Within DFT-PBEsol, C1 Ge2 Si1 (space group Pmm2, no. 25) (at a pressure of 2.5 GPa) is found to have a theoretical band gap of 0.0 eV.
Within rigid-ion Morse (force field), O6 Si2 Ti1 (space group C2, no. 5) is found to have a mean atomic volume of 14 Å³/atom.
Ga1 P1 (constrained to the InP lattice) was studied in WC (remark: doubtful: the result may owe much to the strain of another method's geometry), where its theoretical band gap equals 0.0 eV. In the lab, unstrained Ga1 P1 (zincblende, F-43m) shows a band gap of 2.2 eV (300 K).
Within DFT-PBEsol, EuZn2Ge2 (space group I4/mmm) (at 0.5 GPa) is found to have a net magnetic moment μ of 1.4 Bohr magnetons per atom. In experiments on EuZn2Ge2 (I4/mmm) at ambient pressure, the saturation moment per atom is 1.32 μB (powder, in a saturating field, 2 K, magnetization at 5.5 T).
Within vdW-DF-cx, InGa3S4 (space group P3m1) (+2% biaxial strain in the (0001) plane, other dimensions held) is found to have a theoretical band gap of 1.0 eV.
Ag3 Cu3 Sn2 (space group Pmm2, no. 25) ((100) plane strained biaxially by -1.5%) was studied in DFT (LDA), where its near-Fermi-level density of states (DOS, window half-width ≈ 0.2 eV) equals 0.239 states/eV per atom and its average in-plane normal stress (+ tensile, − compressive) equals -2.447 GPa.
Within PET-OMAD-S (machine-learned potential), Mg1 S3 Se1 Zn3 (space group R3m, no. 160) (uniaxially strained by +1% along [1-100]) is found to have a mean atomic volume of 21 Å³/atom.
KLaZr2O6 (space group Pmm2) was studied in SevenNet-l3i5 (machine-learned potential), where its bulk modulus K equals 132 GPa.